{"compound": "TiNiGe", "space_group": "F-43m", "system": "on the lattice of TiPtGe", "method": "rSCAN", "calculated Eg [eV]": 0.60}
{"compound": "PtAlCu2", "space_group": "I-4m2, #119", "method": "EAM (force field)", "bulk modulus B0 [GPa]": 128}
{"compound": "B1 SrSe", "system": "sheared by +4.5% between the [001] and [110] axes", "experimental value": "unstrained SrSe (NaCl structure, Fm-3m): band gap 3.81 eV (2 K, indirect, X-Gamma)", "method": "GW (G0W0 from PBEsol)", "calculated Eg [eV]": 3.31}
{"compound": "YGaN2", "space_group": "P-4m2, #115", "method": "AM05", "calculated min. direct gap [eV]": 1.756}
{"compound": "Ba2N", "space_group": "R-3m", "system": "+2.4% biaxial strain in the (0001) plane", "method": "PBEsol", "D(E) averaged from about 0.2 eV below to about 0.2 eV above EF [states/eV per atom]": 0.644, "average band velocity magnitude at EF [10⁵ m/s]": 2.766, "ħω_p (directional average) [eV]": 2.130, "ħω_p,ab [eV]": 2.510, "intraband plasma energy for polarisation parallel to the c axis [eV]": 1.004, "bulk resistivity × MFP, directional mean [10⁻¹⁶ Ω m²]": 32.29}
{"compound": "hexagonal La2O3", "space_group": "P-3m1", "method": "PBEsol", "lowest optical phonon frequency at Γ (imaginary shown as negative) [cm⁻¹]": 104.0, "lattice thermal conductivity (κxx + κyy + κzz)/3 at 300 K [W/m·K]": 4.101, "lattice contribution to the thermal conductivity normal to the c axis at 300 K [W/m·K]": 4.148, "c-axis component of the lattice thermal conductivity tensor at 300 K [W/m·K]": 4.006, "average lattice thermal conductivity of the isotopically pure crystal at 300 K [W/m·K]": 4.102}
{"compound": "ordered Ga0.5Al0.5P", "space_group": "P3m1, #156", "system": "ε_biax = +2% in the (0001) plane", "method": "PBEsol+D3", "E_strain [meV per atom]": 9.634, "average in-plane stress (σxx + σyy)/2 (tensile > 0) [GPa]": 3.639}
{"compound": "Al2BP3", "space_group": "I-4m2, #119", "method": "PBEsol", "lowest optical phonon frequency at Γ (imaginary shown as negative) [cm⁻¹]": 117.8, "lattice thermal conductivity (κxx + κyy + κzz)/3 at 300 K [W/m·K]": 44.57, "lattice contribution to the thermal conductivity normal to the c axis at 300 K [W/m·K]": 49.44, "average lattice thermal conductivity of the isotopically pure crystal at 300 K [W/m·K]": 44.89}
{"compound": "Ge3C", "space_group": "P-4m2, #115", "method": "PBEsol", "atomic volume [A^3/atom]": 16.8}
{"compound": "ordered In0.5Ga0.5N", "space_group": "P-4m2, #115", "method": "PBEsol on HSE06 bands + spin-orbit coupling", "in-plane (ab) hole mobility at 300 K [cm²/(V s)]": 128.3, "c-axis hole mobility at 300 K [cm²/(V s)]": 105.7, "300 K mobility of holes in the loading direction [cm²/(V s)]": 105.7, "average hole mobility perpendicular to the stress at 300 K [cm²/(V s)]": 128.3}
{"compound": "rock-salt ZrN", "system": "under biaxial strain of -2.25% in the (001) plane, other dimensions fixed", "experimental value": "unstrained ZrN (Fm-3m): resistivity 20 μΩ cm (ceramic), electron–phonon coupling constant 0.627 (by McMillan's formula from the critical temperature); unstrained ZrN (rock-salt, Fm-3m): resistivity 13.6 μΩ cm (bulk, approximate)", "method": "r2SCAN", "phonon resistivity ρph perpendicular to c at T = 300 K [μΩ·cm]": 11.10, "phonon contribution to the c-axis resistivity at 300 K [μΩ·cm]": 14.38, "λep": 0.781, "mean free path of electrons at 300 K [nm]": 5.628}
{"compound": "Nb2B", "space_group": "P-3m1", "method": "BLYP", "calculated Eg [eV]": 0.00}
{"compound": "SrAlSiH", "space_group": "P3m1, #156", "system": "ε_biax = -0.75% in the (0001) plane", "method": "PET-OMat-S (machine-learned potential)", "E_strain [meV per atom]": 1.035, "average in-plane stress (σxx + σyy)/2 (tensile > 0) [GPa]": -1.185}
{"compound": "B2 CoAl", "space_group": "Pm-3m", "system": "+2.25% biaxial strain in the (111) plane", "method": "r2SCAN", "(ρλ)_ab [10⁻¹⁶ Ω m²]": 19.77, "bulk resistivity × MFP, c direction [10⁻¹⁶ Ω m²]": 20.97, "E_strain [meV per atom]": 15.73, "average in-plane stress (σxx + σyy)/2 (tensile > 0) [GPa]": 9.582}
{"compound": "Ti2AlC MAX phase", "space_group": "P63/mmc, #194", "system": "ε_biax = -1.5% in the (0001) plane", "experimental value": "unstrained Ti2AlC (211 MAX phase, P63/mmc): density 4.1 g/cm³; unstrained Ti2AlC (MAX phase, P63/mmc): a = 3.04, c = 13.6 Å", "method": "PBEsol", "cell parameter a [Å]": 2.992, "lattice parameter c [Å]": 13.73, "ρ_calc [g/cm3]": 4.201, "mean NN distance [Å]": 2.272, "shortest Al–neighbor distance in the first coordination shell [Å]": 2.865, "longest Al bond length in the first coordination shell [Å]": 2.992}
{"compound": "defect chalcopyrite HgAl2S4", "method": "PW91", "me* [mₑ]": 0.26}